First-principles data

When germanium diselenide (space group Fdd2) is calculated with strained cells' stresses (r²SCAN), the AMSET input longitudinal modulus is 27 GPa. We ran DFT (r2SCAN) on Mg1 Y2 Zn3 (space group P-3m1) and found that its heat of formation is -0.36 eV atom⁻¹. We ran r²SCAN+rVV10, without spin-orbit coupling, over all directions on Cd4 S5 Zn1 (space group R3m) and found that its me* is 0.17 mₑ. When Bi2 Fe1 Na1 O6 (space group R3) is calculated with r²SCAN+U, the B0 is 109 GPa. When the (20-1) surface of Bi3Te2Se2 (space group C2/m) is calculated with r²SCAN+rVV10, the E_vac − EF is 4.05 eV. We ran Boltzmann equation in the hybrid HSE06 on Co4 Cu1 In1 Te8 (space group F-43m) and found that its ratio of coherences' conductivity κC to total lattice thermal conductivity at 300 K (Boltzmann equation, HSE06) is 2.27 % and its HSE06 average phonon linewidth-to-frequency ratio at 300 K is 0.8 %. When Bi2 Sb1 Te3 (space group P-3m1) is calculated with Boltzmann equation in r²SCAN+D4 (remark: without scattering by electrons; metallic, and in good metals electrons carry most of the heat; the lattice part leaves out scattering by electrons, so may be too high), the κl,avg (300 K, phonon BTE, r2SCAN) is 1.54 W m-1 K-1, the lowest directional κL at 300 K (r2SCAN+vdW) is 0.364 W m-1 K-1 and the lattice thermal conductivity anisotropy ratio κ_max/κ_min at 300 K (BTE, r2SCAN) is 5.83. When vanadium(III) oxide (space group Ibca) is calculated with r²SCAN+U, the computed direct band gap is 0.93 eV. Experimentally, V2O3 (C2/c) has a band gap of 0.6 eV (at an unstated temperature).